crystal  space group  system  theory  remark  result  observed
ZrPtS4 (zirconium platinum sulfide)  C2/m  -0.8% uniaxial strain along [001]  PET-OMAD-S+D3(BJ) (machine-learned potential)  -  frequency of the lowest Γ-point optical mode (negative values denote imaginary frequencies) -98.36 cm⁻¹  -
B2 ScAl  Pm-3m  -  PBE  -  compression modulus 76 GPa  -
hcp titanium  -  -  PET-OMat-S (machine-learned potential)  -  compression modulus 108 GPa  bulk modulus 104 GPa (293 K)
η2-AlCu  -  +2.4% biaxial strain in the (001) plane  PET-OMat-S (machine-learned potential)  -  volume 14 Å3/atom  unstrained AlCu (C2/m): volume 14.03 Å³/atom (diffraction)
ordered AlSe0.5S0.5  P-6m2  -  rev-vdW-DF2  -  orientationally averaged effective hole mass (harmonic average) 0.492 m_e; VRH shear modulus G 20.29 GPa; Young's modulus (Voigt–Reuss–Hill average) 50.48 GPa; elastic stiffness c11 102.4 GPa; elastic stiffness c12 26.97 GPa  -
W2MoN3 (tungsten molybdenum nitride)  Amm2  +2% biaxial strain in the (001) plane, other dimensions held  r²SCAN  -  density of electronic states g(E) within roughly 0.2 eV on either side of the Fermi level 0.543 states/eV per atom; mean in-plane normal stress in the tension-positive convention 17.36 GPa  -
CGe3HfSi3  Pmm2  -3% biaxial strain in the (100) plane  PET-MAD-S 1.6 (machine-learned potential)  -  volume 19 Å3/atom  -
SnZrO3 (tin zirconium oxide)  P4mm  -  PBEsol  -  effective mass of electrons 0.33 m_e  -
ordered Mg0.5Zn0.5Se  R3m  -  PBE  -  cell parameter a 4.141 Å; cell parameter along the c axis 20.36 Å; volumetric mass density 4.081 g/cc; nearest-neighbor distance averaged over all atoms 2.509 Å  -
cubic germanium telluride  -  -  PBEsol  -  volume 26 Å3/atom  volume 26.81 Å³/atom (diffraction)
Ba-Pb compound Ba2Pb  Pnma  -  revPBE+D3(BJ)  doubtful: it includes the strain energy of another functional's geometry  E_form -0.6 eV/atom  formation enthalpy -201 kJ/mol
NaAgCl2  P-3m1  -1.5% biaxial strain in the (0001) plane  LDA  -  effective mass of electrons 0.37 m_e  -